{"formula": "titanium cadmium aluminum carbide Ti4CdAlC2", "sg": "P-6m2, No. 187", "xc": "DFT (PBE)", "electronic DOS in a window of about ±0.2 eV centered on the Fermi energy [states/eV per atom]": 0.512}
{"formula": "Ag3PO3", "sg": "R3c, No. 161", "xc": "MACE-MPA-0 (machine-learned potential)", "bulk modulus K [GPa]": 72}
{"formula": "MgZnSSe", "sg": "P3m1, No. 156", "case": "+1.2% biaxial strain in the (0001) plane", "xc": "DFT (PBEsol)", "static εr": 9}
{"formula": "YAl4N5", "sg": "I4/m", "xc": "DFT (PBEsol)", "single-crystal elastic constant C13 [GPa]": 129.5, "single-crystal elastic constant C33 [GPa]": 324.9, "single-crystal elastic constant C44 [GPa]": 147.4, "Poisson's ratio (Hill)": 0.228, "longitudinal sound velocity vl (polycrystalline) [km s⁻¹]": 9.559, "shear sound speed (polycrystalline) [km s⁻¹]": 5.673}
{"formula": "In5Ga2SbAs6", "sg": "R3m, No. 160", "xc": "PET-OMAD-S (machine-learned potential)", "frequency of the lowest Γ-point optical mode (negative values denote imaginary frequencies) [cm^-1]": 23.74}
{"formula": "gallium sulfide GaS", "case": "2D form, +1% uniaxial strain in its plane, at right angles to a shortest lattice vector, other dimensions held", "xc": "r2SCAN meta-GGA", "theoretical bandgap energy [eV]": 2.7}
{"formula": "ringwoodite (Mg2SiO4)", "experiment": "formation enthalpy = -2133.2 kJ/mol (γ (spinel), 298 K, assessed from calorimetry and phase equilibria)", "xc": "SevenNet-0+D3(BJ) (machine-learned potential)", "ΔEf [eV per atom]": -2.9}
{"formula": "Sr2FeNbO6", "sg": "P4/mmm", "xc": "SevenNet-l3i5 (machine-learned potential)", "cell volume per atom [Å³/atom]": 13}
{"formula": "Ag2Mg2CS", "sg": "P4mm, No. 99", "xc": "DFT (PBEsol)", "ρ [g/cm³]": 4.906, "mean nearest-neighbour distance [Å]": 2.227, "cell length a [Å]": 4.082, "cell parameter along the c axis [Å]": 6.266, "d_avg (Ag site to first-shell neighbours) [Å]": 2.972}
{"formula": "YAlO3", "sg": "R-3c", "case": "+0.5% biaxial strain in the (0001) plane", "xc": "PW91", "E_strained − E_unstrained [meV per atom]": 0.715, "mean in-plane normal stress in the tension-positive convention [GPa]": 2.357}
{"formula": "yttrium manganese cobalt oxide Y2MnCoO6", "sg": "P-6m2, No. 187", "case": "-2% biaxial strain in the (11-20) plane", "xc": "SevenNet-l3i5 (machine-learned potential)", "remark": "not the ground state", "cell volume per atom [Å³/atom]": 13}
{"formula": "LaBi2Pb", "sg": "P4/mmm", "xc": "BLYP", "cell volume per atom [Å³/atom]": 35}
{"formula": "Al2B2N3P", "sg": "P3m1, No. 156", "xc": "TPSS", "electronic DOS in a window of about ±0.4 eV centered on the Fermi energy [states/eV per atom]": 0.129}
{"formula": "WMo3Se5Te3", "sg": "P3m1, No. 156", "xc": "optB88-vdW", "remark": "doubtful: the gap is so narrow that the bands may be inverted", "hole effective mass mh* harmonically averaged over directions [mₑ]": 1.295}
{"formula": "BiSbTe2", "sg": "P3m1, No. 156", "case": "-2.4% biaxial strain in the (0001) plane", "xc": "PBE+D3", "E_strained − E_unstrained [meV per atom]": 8.946, "mean in-plane normal stress in the tension-positive convention [GPa]": -1.796}
{"formula": "Rh", "sg": "Fm-3m", "case": "at 6 GPa", "experiment": "Rh (Fm-3m) at ambient pressure: volume = 13.75 Å³/atom (diffraction)", "xc": "GFN1-xTB (tight binding)", "cell volume per atom [Å³/atom]": 14}
{"formula": "B6N5P", "sg": "R3, No. 146", "case": "-3.6% biaxial strain in the (0001) plane", "xc": "revPBE", "hole effective mass mh* harmonically averaged over directions [mₑ]": 0.750}
{"formula": "barium silver oxide BaAg2O2", "sg": "I4_1/amd, No. 141", "case": "on the lattice of SrAg2O2", "xc": "DFT (PBEsol)", "electron effective mass m* [mₑ]": 0.21}
{"formula": "Fe3CoPdNi", "sg": "P4mm", "xc": "DFT (PBE)", "cell volume per atom [Å³/atom]": 12}
{"formula": "tin oxide SnO2", "case": "2D form", "xc": "HSE06@PBE", "CBM depth below vacuum [eV]": 5.3}
{"formula": "zirconium niobium nitride Zr2NbN3", "sg": "Cmmm, No. 65", "xc": "DFT (PBEsol)", "remark": "doubtful: it includes the strain energy of another functional's geometry", "ΔE relative to the I4/mmm configuration [meV per atom]": 5.107}
{"formula": "HgGa2S4", "sg": "Aem2", "xc": "PW91", "remark": "doubtful: it includes the strain energy of another functional's geometry", "ΔEf [eV per atom]": -0.5}
{"formula": "cadmium telluride CdTe", "sg": "P6_422, No. 181", "case": "+1% uniaxial strain along [0001]", "xc": "DFT (PBEsol)", "average lateral strain [%]": -0.396}
{"formula": "silver oxide AgO", "sg": "P4_2/mmc, No. 131", "xc": "r2SCAN meta-GGA", "bulk modulus K [GPa]": 120}
{"formula": "AgFeO2", "sg": "C2/m", "case": "on the lattice of NaFeO2", "xc": "DFT (PBEsol)", "mean nearest-neighbour distance [Å]": 2.074, "average of the 6 shortest interatomic distances from the Ag site [Å]": 2.417}
{"formula": "hafnium zirconium oxide HfZrO4", "sg": "I-4m2, No. 119", "case": "+1.5% shear strain between [110] and [001]", "xc": "DFT (PBEsol)", "remark": "without LO-TO splitting", "top zone-centre optical mode [cm^-1]": 629}
{"formula": "indium aluminum antimonide InAl2Sb3", "sg": "Imm2, No. 44", "xc": "DFT (PBE)", "Hill shear modulus [GPa]": 25.56, "aggregate Young's modulus Y (VRH) [GPa]": 64.45}
{"formula": "copper indium iridium oxide CuInIr4O8", "sg": "F-43m, No. 216", "xc": "MACE-MPA-0 (machine-learned potential)", "ΔEf [eV per atom]": -0.7}
{"formula": "zirconium silicide Zr2Si", "sg": "I4/mcm, No. 140", "case": "+4.5% biaxial strain in the (001) plane, other dimensions held", "experiment": "unstrained Zr2Si (tetragonal, I4/mcm): band gap = 0 eV (metallic, no gap)", "xc": "revPBE", "theoretical bandgap energy [eV]": 0.0}
{"formula": "MnFe7B4", "sg": "Cmm2", "xc": "revTPSS", "electronic DOS in a window of about ±0.4 eV centered on the Fermi energy [states/eV per atom]": 0.748, "spin polarization ratio near the Fermi energy [%]": -9.50, "largest local magnetic moment (spin contribution) [μB]": 1.999}
{"formula": "barium strontium titanium oxide BaSr2Ti3O9", "sg": "P4/mmm, No. 123", "case": "+3% uniaxial strain along [110]", "xc": "LAK", "hole effective mass mh* harmonically averaged over directions [mₑ]": 1.220}
{"formula": "NiBN2", "sg": "P-6m2, No. 187", "xc": "rVV10", "remark": "doubtful", "average electron speed at the Fermi level [10⁵ m/s]": 3.633}